First-principles data

- GaP: PBEsol+D3(BJ) volume 20.1 Å³ per atom [observed: volume = 20.24 Å³/atom (diffraction)]